{"compound": "Lu4O4TeSe", "space_group": "P2/m", "method": "rev-vdW-DF2", "volume [Å³ per atom]": 17}
{"compound": "Ni2Ga", "space_group": "P63/mmc", "method": "GGA-PBE", "volume [Å³ per atom]": 12}
{"compound": "Cs6Fe4O9", "space_group": "C2", "method": "r²SCAN+rVV10", "volume [Å³ per atom]": 20}
{"compound": "NaNi2GeO6", "space_group": "P1", "method": "r²SCAN+rVV10", "volume [Å³ per atom]": 11}
{"compound": "Cs3AgC4", "space_group": "I-4m2", "method": "GGA-PBEsol", "volume [Å³ per atom]": 30}
{"compound": "defect chalcopyrite HgIn2Se4", "method": "GGA-PBE", "volume [Å³ per atom]": 31, "lab value": "volume 28.00 Å³/atom (diffraction)"}
{"compound": "Cs2SnBr6", "space_group": "Fm-3m", "method": "GGA-PBE", "volume [Å³ per atom]": 40}
{"compound": "BaMg2Pt", "space_group": "Cmcm", "method": "GGA-PBE", "volume [Å³ per atom]": 27}
{"compound": "Rb2TlSb", "space_group": "Fm-3m", "method": "r²SCAN+rVV10", "volume [Å³ per atom]": 38}
{"compound": "Ba3Nb4O12", "space_group": "Im-3m", "method": "r²SCAN", "volume [Å³ per atom]": 14}
{"compound": "Na3Ca2WO6", "space_group": "C2/m", "method": "r²SCAN+U", "volume [Å³ per atom]": 13}
{"compound": "MnF3", "space_group": "P312", "method": "r²SCAN+U", "volume [Å³ per atom]": 15, "lab value": "MnF3 (C2/c): volume 12.55 Å³/atom (diffraction)"}
{"compound": "AcSI", "space_group": "Pnma", "method": "r²SCAN", "volume [Å³ per atom]": 32}
{"compound": "Ca3Fe4O9", "space_group": "C2/m", "method": "r²SCAN+U", "volume [Å³ per atom]": 11}
{"compound": "LuZr2Te2", "space_group": "I4mm", "method": "GGA-PBE", "volume [Å³ per atom]": 28}
{"compound": "NaLiSi2O5", "space_group": "C2221", "method": "r²SCAN", "volume [Å³ per atom]": 12}
{"compound": "FeTiBr2F5", "space_group": "Cmmm", "method": "r²SCAN+U", "volume [Å³ per atom]": 21}
{"compound": "Tm5Si3C", "space_group": "P63/mcm", "method": "r²SCAN", "volume [Å³ per atom]": 21}
{"compound": "PH3S", "space_group": "R3m", "method": "r²SCAN+D4", "volume [Å³ per atom]": 13}
{"compound": "beta-NaCaAlF6", "method": "r²SCAN", "volume [Å³ per atom]": 13, "lab value": "volume 12.95 Å³/atom (diffraction)"}
{"compound": "ScCrFeSi2", "space_group": "P4/nmm", "method": "r²SCAN", "volume [Å³ per atom]": 15}
{"compound": "BaFe2O4", "space_group": "P-31m", "method": "r²SCAN+U", "volume [Å³ per atom]": 16, "lab value": "BaFe2O4 (Cmc21): volume 15.47 Å³/atom (diffraction)"}
{"compound": "Sr2BrCl3", "space_group": "Pn-3m", "method": "r²SCAN+rVV10", "volume [Å³ per atom]": 29}
{"compound": "TiCrGe", "space_group": "P-62m", "system": "non-spin-polarized", "method": "r²SCAN", "volume [Å³ per atom]": 14}
{"compound": "Ac4BiO4Br", "space_group": "Cmmm", "method": "r²SCANh", "volume [Å³ per atom]": 25}
{"compound": "Rb2CuInCl6", "space_group": "Cmc21", "system": "non-spin-polarized", "method": "r²SCAN+rVV10", "volume [Å³ per atom]": 26}
{"compound": "ZrFe5Pt4", "space_group": "P4/m", "method": "r²SCAN", "volume [Å³ per atom]": 14}
{"compound": "PrCoO3", "space_group": "P63mc", "method": "GGA-PBE", "volume [Å³ per atom]": 12, "lab value": "PrCoO3 (Pm-3m): volume 10.80 Å³/atom (diffraction)"}
{"compound": "Sr2RhGa3", "space_group": "P6/mmm", "method": "r²SCAN", "volume [Å³ per atom]": 25}
{"compound": "I", "space_group": "Immm", "method": "r²SCAN+D3", "volume [Å³ per atom]": 41, "lab value": "I (Cmce): volume 42.63 Å³/atom (diffraction)"}
{"compound": "YGeTe", "space_group": "P4/nmm", "method": "r²SCAN", "volume [Å³ per atom]": 26}
{"compound": "BaLa2Ni2O7", "space_group": "I4/mmm", "method": "GGA-PBEsol", "volume [Å³ per atom]": 12}